[r2SCAN+rVV10] PdPb2 [I4/mcm]: degree of current spin polarization (negative when minority-spin dominated) = 0.00 %, root-mean-square Fermi speed ⟨v_F²⟩^(1/2) = 7.91 10⁵ m/s, minimum plasma energy ħω_p over all directions = 5.49 eV, resistivity scaling figure of merit ρ0 × λ = 12.7 10⁻¹⁶ Ω m², best-axis ρλ product = 12.2 10⁻¹⁶ Ω m², worst-axis ρλ product = 13.9 10⁻¹⁶ Ω m²
[r2SCAN+DMFT at 600 K with a fixed double counting] V2Mn3Al [Cmmm]: resistivity change with the assumed scattering rate scaled by 0.1 = 47 %
[r²SCAN] fluorite-type cobalt disilicide, (110) face, NSP calculation: work function = 5.00 eV [measured: CoSi2 (Fm-3m): work function 4.4 eV (approximate mid-value of reported values)]
[Meep, on r2SCAN+rVV10 with the gap of HSE06] SnGeS3 [P2_1/c]: metalens zone efficiency at 532 nm = 78.8 %
[r2SCAN+U] KNiIO6 [P312]: relative weight of four-phonon processes in the scattering of heat-conducting phonons at 300 K (r2SCAN+U Boltzmann transport) = 11.0 %
[r²SCAN] Sc3GeS2 [Immm]: r2SCAN resistivity of a square wire of width 8 nm at 300 K, including any spin-orbit correction = 30.1 μΩ-cm, electron transport relaxation time τtr at 300 K (Drude model, r2SCAN, incl. any SOC correction) = 15.3 fs, r2SCAN Ziman electron-phonon resistivity at 77 K, SOC-corrected where applicable = 1.77 μΩ-cm, ħω_p (r2SCAN, incl. any SOC correction) = 4.14 eV, temperature coefficient of the phonon-limited resistivity at 300 K (r2SCAN, with any spin-orbit correction) = 0.393 % per K, resistivity anisotropy ρ_max/ρ_min (r2SCAN, with any spin-orbit correction) = 1.19
[HSE06] Y4C2F [R-3m]: net spin moment = 0.00 μB per atom
[PBEsol] antiperovskite Sc3InN [Pm-3m]: electrical resistivity of a square nanowire 8 nm wide at 300 K = 44.4 μΩ-cm
[r²SCAN] Ti3GeO [Cmcm], (130) surface: surface formation energy = 1.38 J m⁻²
[vdW-DF-cx] PrAl2Si2 [P-3m1]: ΔHf = -0.41 eV/atom
[r²SCAN] BiInO3 [Pna21]: bulk elastic modulus = 105 GPa
[PBEsol] skutterudite KCo4Sb12: ΔHf = -0.25 eV/atom
[Boltzmann equation in PET-OMat, on a structure that the potential relaxed and DFT didn't] β-FeMoO4 [C2/m], temperature: 300 (remark: without scattering by spins): lattice thermal conductivity along the b axis at 300 K from the Boltzmann transport equation with a machine-learning potential = 1.43 W m-1 K-1, lattice contribution to the c-axis thermal conductivity at 300 K from Boltzmann transport theory with a machine learning potential (MLP) = 1.61 W m-1 K-1
[HSE06] Ga4SnSe7 [Pc]: HSE06 Fermi surface complexity factor for electrons = 1.5, smallest principal electron effective mass (HSE06) = 0.20 mₑ, HSE06 electron effective mass along the heaviest direction = 1.60 mₑ, smallest HSE06 direct gap between the first and second conduction bands near the band edge = 0.08 eV, assured electron complexity factor (HSE06) = 1.5, assured electron density-of-states effective mass (HSE06) = 0.40 mₑ
[HSE06] Cu2SnSe2S [Cmc2_1]: theoretical minimum direct band gap = 0.44 eV
[r²SCAN] gamma-silver tungstate [Fd-3m]: theoretical minimum direct band gap = 2.11 eV [measured: band gap 3.21 eV (powder, diffuse reflectance)]
[r2SCANh] MgHgZn2S4 [I-42m]: ΔHf = -0.98 eV/atom
[r²SCAN] LiGaTeS [Pna21]: net spin moment = 0.00 μB per atom
[r2SCAN+U] Sr2GaNbO6 [I4/m]: volume = 12.3 Å^3/atom
[PBEsol] CoN (cobalt mononitride) [F-43m]: volume = 9.2 Å^3/atom
[r2SCAN+rVV10] AgPS3 [C2/m], (110) surface: surface formation energy = 0.20 J m⁻²
[r2SCAN+rVV10] CaBi4O9 [P2/c]: highest nuclear quadrupole resonance frequency of ²⁰⁹Bi = 53.6 MHz
[r2SCAN+rVV10] Hf4CO [P2_1/c], (111) face: work function = 3.28 eV
[r2SCAN+rVV10] YCoGa2 [Cmmm], (111) surface: surface formation energy = 1.68 J m⁻²